Calculated properties

Formula; Symmetry; Case; expt.; Theory; Remark; Volume [Å³/atom]
cubic PtMg2; Fm-3m, No. 225; -; -; hybrid DFT (HSE06); -; 20
rhombohedral MgZn3S3Se; R3m, No. 160; -; -; DFT (r2SCAN); -; 21
Zr3Ga; Pmmn; -; -; r2SCAN+SOC; -; 21
trigonal Nb2SnS2Se4; P3m1, No. 156; -; -; rev-vdW-DF2; -; 23
trigonal GaAlBAs3; P3m1, No. 156; -; -; DFT (r2SCAN); -; 20
tetragonal TiTaCu; P4/nmm, No. 129; -; -; GAM; -; 16
rhombohedral Cd8S6SeTe; R3m, No. 160; -; -; DFT (r2SCAN); -; 27
orthorhombic ZrMoN2; Pmmn, No. 59; -; -; PET-MAD-S 1.6 (machine-learned potential); -; 11
BaCoSO; P21/m; -; -; DFT-PBEsol; -; 18
tetragonal LiLa2AuO2Te2; P-4m2, No. 115; (001) in-plane biaxial strain of -0.75%; -; MS-B86bl; -; 22
HfTiPtS6; P3m1; -; -; r2SCAN+rVV10+SOC; -; 20
monoclinic Nb4VCrC2N4; Cm, No. 8; (100) in-plane biaxial strain of +1.5%; -; r2SCAN+SOC; -; 10
tetragonal Li2MgSnSe4; I-4, No. 82; -; -; DFT (LDA); -; 24
Al2TaNbS8; Immm; -; -; hybrid DFT (HSE06); -; 20
triclinic TiMo5; P-1, No. 2; -; -; DFT (r2SCAN); -; 16
tetragonal Li2Pd3Zn; P4/mmm, No. 123; -; -; hybrid DFT (HSE06); -; 13
ZnSnS2; C2/m; -; -; DFT (r2SCAN); -; 21
orthorhombic HfTiCoNi; Amm2, No. 38; -; -; SevenNet-0 (machine-learned potential); -; 15
triclinic CuC2NH2Br; P-1, No. 2; -; volume 13.89 Å³/atom (120 K, diffraction); PBEsol+D3; -; 13
tetragonal ordered GaP0.8As0.2; I-4m2, No. 119; -; -; r2SCAN+SOC; -; 21
4H-germanium; -; (11-20) in-plane biaxial strain of +2.4%; unstrained Ge (Fd-3m): volume 22.63 Å³/atom (diffraction); DFT-PBEsol; -; 24
tetragonal ordered Sc0.875Ga0.125N; P4/mmm, No. 123; -; -; PBE0; -; 11
CaZrPbO5; P-1; -; -; DFT (LDA); -; 14
tetragonal AgInGa4S4Se4; P-42m, No. 111; -; -; r2SCAN+D4; -; 24
Hf3C2O; P-3m1; -; -; DFT-PBEsol; -; 12
tetragonal Zr2TiCu; P4/mmm, No. 123; (100) in-plane biaxial strain of +3%; -; DFT (r2SCAN); -; 19
rhombohedral KInC2O6; R-3, No. 148; (0001) in-plane biaxial strain of +0.8%; -; DFT (LDA); -; 13
PdAgZn; I4mm; -; -; HSE12s; doubtful: it relaxed to a cell whose proportions differ from the given one's by over 8%; 16
hexagonal Mn2CSb; P6_3/mmc, No. 194; -; -; SevenNet-0 (machine-learned potential); doubtful: it relaxed to a cell whose proportions differ from the given one's by over 8%; 12
1T-zirconium disulfide; -; -; -; r2SCAN+rVV10; -; 23
orthorhombic Cu2SiS2Se; Imm2, No. 44; -; -; hybrid DFT (HSE06); -; 19
LaMnFeSn2; I-4m2; -; -; DFT (r2SCAN); not the ground state; 23